With r2SCAN+U, we obtain for Cu2TiF6 (space group P-31m, trigonal) a volume per atom of 11.8 Å³ per atom. With r2SCAN+U, we obtain for Li2CoTiO4 (space group P2/c) a maximum atomic magnetic moment μ_max of 2.59 μB, a J_s of 0.00 T and a FM stabilisation energy against the most favourable competing order of -1 meV per magnetic atom. Calculations on Rb2PdAs2 (space group Cmcm, orthorhombic) with an optimally tuned hybrid (PBE-based) yield a tuned fraction of short-range exact exchange of 19.4 % and a quadratic spread of the Wannier function used to tune the functional of 3.74 Å². With hybrid DFT (HSE06), we obtain for Rb2Ag2SnTe4 (space group Fmm2, orthorhombic) a ΔE_f of -0.61 eV atom⁻¹. With r2SCAN+rVV10, we obtain for LiCeBi2 (space group P4/nmm) a crystal density of 8.51 g/cc and an E_coh of 3.58 eV atom⁻¹. Calculations on Sr2CuWO6 (space group I4/m) with hybrid DFT (HSE06) yield a maximum atomic magnetic moment μ_max of 0.77 μB and a J_s of 0.00 T. When it is measured, the ordered moment is 0.57 μB (for Cu, 3 K, high-flux neutron powder diffraction). With DFT (PBE), we obtain for ZnHf(BO3)2 (space group P-31c) a volume per atom of 10.3 Å³ per atom. With r2SCAN+U, we obtain for CoB2O4 (space group P21/c) a volume per atom of 8.7 Å³ per atom. Calculations on HgTa2O6 (space group P42/mnm, tetragonal) with DFT (r2SCAN) yield a volume per atom of 12.7 Å³ per atom. Calculations on Li5CuSe3 (space group Imm2) with hybrid DFT (HSE06) yield a volume per atom of 17.3 Å³ per atom. With a Pourbaix diagram (r2SCAN+rVV10, with tabulated energies of ions and oxides), we obtain for RhSbSe (space group P213) a maximum fraction of atoms other than O and H dissolved or released as gas at pH 7 between −0.7 and 0.7 V of 33 %, a PBR based on oxygen-containing solid products at the largest decomposition driving force (pH 7, −0.7 to 0.7 V) of 1.1 and a worst-case Pourbaix instability (pH = 7, E = −0.7 to 0.7 V) of 0.31 eV atom⁻¹. Calculations on CaCO3·6H2O (space group C2/c) with diffusion Monte Carlo on cohesion (with LDA's fixed nodes) yield a DMC cohesive energy of 4.06 eV atom⁻¹. With PBEsol+DMFT at 600 K, paramagnetic, we obtain for CaCr2O4 (space group Cmcm, orthorhombic) (double counting: following, kelvin: 600) a DMFT band gap in the paramagnetic phase of 2.6 eV, a max. long-lived local moment m_z (DMFT, PM phase) of 2.9 μB and a maximum root-mean-square z component of the instantaneous local moment in DMFT of 3.05 μB. With hybrid DFT (HSE06), we obtain for CaSiF6 (space group R-3, rhombohedral) a calculated electronic band gap of 9.72 eV. Calculations on Ca2BN2(N3) (space group C2/m, monoclinic) with hybrid DFT (HSE06) yield a calculated electronic band gap of 3.91 eV. Calculations on ThPdGa (space group P-62m) with DFT (r2SCAN) yield a crystal density of 10.70 g/cc, a ΔE vs. competing phases of -24 meV atom⁻¹, an E_coh of 5.15 eV atom⁻¹ and an electronic DOS g(E_F) of 0.44 per eV per atom. With DFT (PBE), we obtain for HfMo2B6 (space group P6/mmm, hexagonal) a crystal density of 8.75 g/cc, a ΔE vs. competing phases of 98 meV atom⁻¹, an E_coh of 6.82 eV atom⁻¹ and an electronic DOS g(E_F) of 0.39 per eV per atom. Calculations on RuBr2F2 (space group Cmmm, orthorhombic) with r2SCAN+rVV10 yield a crystal density of 5.10 g/cc, a ΔE vs. competing phases of -58 meV atom⁻¹ and an E_coh of 3.49 eV atom⁻¹. With DFT (r2SCAN), we obtain for PbGd4Se3 (space group I4/mmm) a modulus of rigidity (G) of 42 GPa and an elastic modulus of 105 GPa. With DFT (PBE), we obtain for Os2VSi (space group Fm-3m, cubic) a maximum atomic magnetic moment μ_max of 0.76 μB, a J_s of 0.00 T, an unsigned degree of spin polarisation at E_F of 0.0 % and a FM stabilisation energy against the most favourable competing order of -12 meV per magnetic atom. Calculations on Dy2S3 (space group R-3, rhombohedral) with DFT (r2SCAN) yield a crystal density of 5.32 g/cc. Experimentally, Dy2S3 (phase not stated) has a density of 6.54 g/cm³. Calculations on HfTi2Cr3Ge3 (space group Pnma, orthorhombic) with DFT (r2SCAN) yield a crystal density of 7.60 g/cc, a ΔE vs. competing phases of 26 meV atom⁻¹, an E_coh of 4.66 eV atom⁻¹ and an electronic DOS g(E_F) of 0.47 per eV per atom. Calculations on Ni2GaOF5 (space group Pmn21, orthorhombic) with r2SCAN+U yield a volume per atom of 10.9 Å³ per atom. With DFT (r2SCAN), we obtain for MoCrB4 (space group R-3m, rhombohedral) a crystal density of 6.27 g/cc, a ΔE vs. competing phases of 16 meV atom⁻¹, an E_coh of 6.03 eV atom⁻¹ and an electronic DOS g(E_F) of 0.35 per eV per atom. With DFT (r2SCAN), we obtain for Cs2SnI2Cl2 (space group Fmm2, orthorhombic) a volume per atom of 43.6 Å³ per atom. Calculations on K2NaFeO2 (space group P4/nmm, tetragonal) (double counting: fixed, kelvin: 1200) with PBEsol+DMFT at 1200 K with a fixed double counting, paramagnetic yield a max. long-lived local moment m_z (DMFT, PM phase) of 3.0 μB and a maximum root-mean-square z component of the instantaneous local moment in DMFT of 3.10 μB. Calculations on RbMnFeS3 (space group C2221, orthorhombic) with DFT (r2SCAN) yield a crystal density of 3.24 g/cc, a ΔE vs. competing phases of 34 meV atom⁻¹ and an E_coh of 3.96 eV atom⁻¹. With r2SCAN+rVV10, we obtain for Cs2HgZnF6 (space group Fm-3m, cubic) a ΔE_f of -2.56 eV atom⁻¹. Calculations on ScAl3C3 (space group R3m, rhombohedral) with r2SCAN+rVV10 yield a crystal density of 3.31 g/cc, a ΔE vs. competing phases of 27 meV atom⁻¹ and an E_coh of 5.99 eV atom⁻¹. Calculations on YFeB4 (space group Pbam, orthorhombic) with DFT (r2SCAN) yield a volume per atom of 9.6 Å³ per atom. With DFT (r2SCAN), we obtain for Al17Mo4S32 (space group P-42m, tetragonal) a ΔE_f of -1.14 eV atom⁻¹. Calculations on Ba2Pt3H12 (space group I4/mmm) with DFT (r2SCAN) yield a crystal density of 7.03 g/cc, a ΔE vs. competing phases of 217 meV atom⁻¹, an E_coh of 3.19 eV atom⁻¹ and an electronic DOS g(E_F) of 0.10 per eV per atom.